DFT results

When unstrained BeH2 (Ibam) is measured, the volume is 8.09 Å³/atom (diffraction). We ran PET-OMAD-S+D3(BJ) (machine-learned potential) on BeH₂ (beryllium hydride) (I4̄2d, no. 122) (-2.4% uniaxial strain parallel to [100]) and found that its volume is 7 Å³/atom.
We ran LDA on MoGa₂Al (I4/mmm, no. 139) and found that its volume is 14 Å³/atom.
We ran PBEsol on In3N2As (P3m1) and found that its volume is 19 Å³/atom.
When ScRuRhGa (F-43m) is calculated with TPSS, the volume is 15 Å³/atom.